DFT results

r2SCAN+rVV10 predicts that VPt2Se4Te2 (space group C2/m) has a volume of 22.7 Å3/atom.
vdW-DF-cx predicts that Ti3TaC (space group Pm-3m) has a volume of 14.8 Å3/atom.
MACE-MPA-0 (machine-learned potential) predicts that RhCu (space group Pm-3m) has a volume of 13.2 Å3/atom.
PBEsol predicts that Mo3Ru2Cu (space group P4/mmm) has a volume of 14.1 Å3/atom.
MACE-MPA-0 (machine-learned potential) predicts that YPd (space group Cmcm) has a volume of 22.9 Å3/atom.
LDA predicts that GaS (space group R-3m) has a volume of 20.9 Å3/atom. When GaS (P63/mmc) is measured, the volume is 21.57 Å³/atom (diffraction).
PET-OMat-S (machine-learned potential) predicts that Li2AlRhO4 (space group P2/m) has a volume of 9.0 Å3/atom.
rVV10 gives Na2RuCl6 (space group R-3) a volume of 23.2 Å3/atom.
vdW-DF-C09 gives LuC3O6H3 (space group R3m) a volume of 8.9 Å3/atom.
PBEsol predicts that B5AlN4As2 (space group P3m1) has a volume of 9.1 Å3/atom.
MACE-MPA-0 (machine-learned potential) predicts that HfTaNbC2 (space group Imm2) (-2% equibiaxial strain in (001)) has a volume of 13.4 Å3/atom.
PBEsol predicts that Sn5GeSi3C (space group Cm) (-1.5% equibiaxial strain in (001)) has a volume of 24.2 Å3/atom.
HSE06 gives Mg2PbSiSb4 (space group I-4) (+0.8% equibiaxial strain in (001)) a volume of 33.2 Å3/atom.
r2SCAN gives VRuCoSi3 (space group R3m) (at 12 GPa) a volume of 13.2 Å3/atom.
HSE06 gives RbBiIn2I6 (space group R3) a volume of 50.2 Å3/atom.
PET-MAD-S 1.6 (machine-learned potential) predicts that CdZn3Te3S (space group Amm2) has a volume of 27.7 Å3/atom.